First-principles data

Formula & Space group & Case & Theory & Remark & Result & lab value \\
\hline
Cd$_5$S$_4$Se & #160 & point defect O$_{\mathrm{i}}^{×}$, supercell of 30 atoms & PBE0 & - & calculated widest DOS gap near the Fermi level E$_F$ 2.285 eV; calculated energy separation between the highest filled and lowest empty states 2.285 eV & - \\
Hf$_2$TiVO$_8$ & #6 & point defect Cl$_{\mathrm{O}}$ (site 3 of 8), substituted fraction x = 1/16 & HSE & doubtful & calculated widest DOS gap near the Fermi level E$_F$ 2.182 eV & - \\
ZnSiN$_2$ & #156 & point defect Si$_{\mathrm{i}}^{×}$, supercell of 36 atoms & GGA-PBE & - & calculated widest DOS gap near the Fermi level E$_F$ 0.886 eV; calculated energy separation between the highest filled and lowest empty states 0.886 eV & - \\
9R-ZnS & R3m & neutral O interstitial, 24-atom cell & PBE+D3(BJ) & - & calculated widest DOS gap near the Fermi level E$_F$ 1.933 eV; calculated energy separation between the highest filled and lowest empty states 1.933 eV & undoped ZnS (phase not stated): band gap 3.6 eV (300 K) \\
Al5P4As & R3m & S substituting for As, 1 in 4 & GGA-PBEsol & - & calculated widest DOS gap near the Fermi level E$_F$ 1.309 eV; calculated energy separation between the highest filled and lowest empty states 0.000 eV & - \\
HfZr$_2$S$_6$ & #164 & point defect Ti$_{\mathrm{Hf}}$, substituted fraction x = 1/4 & GGA-PBEsol & - & calculated widest DOS gap near the Fermi level E$_F$ 0.611 eV; calculated energy separation between the highest filled and lowest empty states 0.611 eV & - \\
SrCu$_2$O$_2$ & #141 & point defect N$_{\mathrm{O}}$, 12.5% N-doped & HSEsol & - & calculated widest DOS gap near the Fermi level E$_F$ 1.633 eV; calculated energy separation between the highest filled and lowest empty states 1.066 eV; total magnetization of the cell 1 μB; highest spin moment of any atom 0.397 μB & undoped SrCu2O2 (tetragonal, I41/amd): band gap 3.3 eV (direct) \\
AlAs & - & - & HSE & - & calculated widest DOS gap near the Fermi level E$_F$ 2.491 eV; calculated energy separation between the highest filled and lowest empty states 2.491 eV & band gap 2.23 eV \\
CdZnTe$_2$ & #156 & point defect V$_{\mathrm{Te}}^{×}$ (next to 1 Cd and 3 Zn), supercell of 36 atoms & mBJ & - & calculated widest DOS gap near the Fermi level E$_F$ 1.590 eV; calculated energy separation between the highest filled and lowest empty states 1.590 eV & - \\
Ge5SiN8 & F-43m & - & GGA-PBE & - & calculated widest DOS gap near the Fermi level E$_F$ 1.912 eV; calculated energy separation between the highest filled and lowest empty states 1.912 eV & - \\
α-SnS & - & point defect In$_{\mathrm{Sn}}$, 6.25% In-doped & rev-vdW-DF2 & - & calculated widest DOS gap near the Fermi level E$_F$ 0.448 eV; calculated energy separation between the highest filled and lowest empty states 0.000 eV & undoped SnS (Pnma): band gap 1.1 eV \\
MgZnGe$_2$O$_6$ & #146 & point defect Ga$_{\mathrm{Ge}}$ (site 1 of 2), substituted fraction x = 1/8 & GGA-PBE & - & calculated widest DOS gap near the Fermi level E$_F$ 2.960 eV; calculated energy separation between the highest filled and lowest empty states 0.000 eV & - \\
zinc blende GaN & #216 & point defect H$_{\mathrm{i}}^{×}$, supercell of 32 atoms & AM05 & - & calculated widest DOS gap near the Fermi level E$_F$ 1.775 eV; calculated energy separation between the highest filled and lowest empty states 0.000 eV & undoped GaN (cubic, F-43m): band gap 3.3 eV \\
Na$_2$SO$_4$ & #63 & point defect V$_{\mathrm{Na}}^{×}$ (6-fold site), supercell of 28 atoms & GGA-PBEsol & - & calculated widest DOS gap near the Fermi level E$_F$ 5.211 eV; calculated energy separation between the highest filled and lowest empty states 0.000 eV & - \\
Al$_2$O$_3$ & #148 & point defect V$_{\mathrm{O}}^{×}$, supercell of 40 atoms & HSE06@PBE & - & calculated widest DOS gap near the Fermi level E$_F$ 5.029 eV; calculated energy separation between the highest filled and lowest empty states 5.029 eV & undoped Al2O3 (α, R-3c): band gap 8.8 eV (direct) \\
W$_3$MoSSe$_7$ & #156 & - & PBE+D3(BJ) & - & calculated widest DOS gap near the Fermi level E$_F$ 0.714 eV; calculated energy separation between the highest filled and lowest empty states 0.714 eV & - \\
Ga$_2$InAlS$_6$ & R3 & - & GGA-PBE & doubtful & calculated widest DOS gap near the Fermi level E$_F$ 1.295 eV; calculated energy separation between the highest filled and lowest empty states 1.295 eV & - \\
Li$_2$AgAl$_3$O$_6$ & #12 & - & HSE06@PBE & - & calculated widest DOS gap near the Fermi level E$_F$ 4.128 eV; calculated energy separation between the highest filled and lowest empty states 4.128 eV & - \\
Si$_2$GeO$_6$ & #5 & - & GGA-PBEsol & - & calculated widest DOS gap near the Fermi level E$_F$ 4.519 eV; calculated energy separation between the highest filled and lowest empty states 4.519 eV & - \\
MgCdTe$_2$ & #156 & - & LAK & - & calculated widest DOS gap near the Fermi level E$_F$ 2.095 eV; calculated energy separation between the highest filled and lowest empty states 2.095 eV & - \\
HfZrSe$_4$ & - & isolated sheet & HSE03 & - & calculated widest DOS gap near the Fermi level E$_F$ 1.144 eV; calculated energy separation between the highest filled and lowest empty states 1.144 eV & - \\
Janus SnSSe & P3m1 & Br substituting for S, 1 in 9 & r2SCAN+rVV10 & - & calculated widest DOS gap near the Fermi level E$_F$ 1.226 eV; calculated energy separation between the highest filled and lowest empty states 0.000 eV & SnSSe (alloy, P-3m1): band gap 1.59 eV (nanostructure, diffuse reflectance) \\
NaBiF2Cl2 & P4mm & - & HSE06@PBE & - & calculated widest DOS gap near the Fermi level E$_F$ 3.965 eV; calculated energy separation between the highest filled and lowest empty states 3.965 eV & - \\
Rb$_3$Cl$_2$Br & #187 & point defect Se$_{\mathrm{Br}}$, substituted fraction x = 1/4 & PW91 & - & calculated widest DOS gap near the Fermi level E$_F$ 3.064 eV; calculated energy separation between the highest filled and lowest empty states 0.000 eV & - \\
GeSb2Te4 & - & Sn substituting for Sb (site 1 of 2) in a sheet, 1 in 8 & GGA-PBEsol & - & calculated widest DOS gap near the Fermi level E$_F$ 0.472 eV; calculated energy separation between the highest filled and lowest empty states 0.000 eV & - \\
MoWS$_4$ & #187 & - & GFN1-xTB (tight binding) & doubtful: it relaxed to a cell whose proportions differ from the given one's by over 8% & calculated widest DOS gap near the Fermi level E$_F$ 0.934 eV; calculated energy separation between the highest filled and lowest empty states 0.934 eV & MoWS4 (alloy, P63/mmc): band gap 1.4 eV (photoluminescence at ambient conditions) \\
CdI2-type MgI$_2$ & - & point defect Br$_{\mathrm{I}}$, substituted fraction x = 1/18 & r2SCAN+D3(BJ) & - & calculated widest DOS gap near the Fermi level E$_F$ 4.230 eV; calculated energy separation between the highest filled and lowest empty states 4.230 eV & - \\
Y$_4$Sc$_4$Si$_4$O$_{19}$F & #1 & - & PW91 & - & calculated widest DOS gap near the Fermi level E$_F$ 4.497 eV; calculated energy separation between the highest filled and lowest empty states 0.201 eV & - \\
Pt$_3$SSe$_5$ & - & point defect P$_{\mathrm{S}}$ in a sheet, substituted fraction x = 1/4 & HSEsol & doubtful & calculated widest DOS gap near the Fermi level E$_F$ 0.957 eV & - \\
Rh$_2$O$_3$ & #167 & point defect V$_{\mathrm{O}}^{×}$, supercell of 40 atoms & PBE0 & - & calculated widest DOS gap near the Fermi level E$_F$ 1.945 eV; calculated energy separation between the highest filled and lowest empty states 1.945 eV & undoped Rh2O3 (corundum, R-3c): optical gap 1.22 eV (298 K, indirect, reflectance) \\
Sr$_2$SbCl & #156 & point defect V$_{\mathrm{Sb}}^{×}$, supercell of 36 atoms & HSE & doubtful & calculated widest DOS gap near the Fermi level E$_F$ 0.684 eV & - \\
InGa$_3$Se$_4$ & #156 & point defect In$_{\mathrm{i}}^{×}$, supercell of 32 atoms & DFT-LDA & - & calculated widest DOS gap near the Fermi level E$_F$ 0.566 eV; calculated energy separation between the highest filled and lowest empty states 0.000 eV & - \\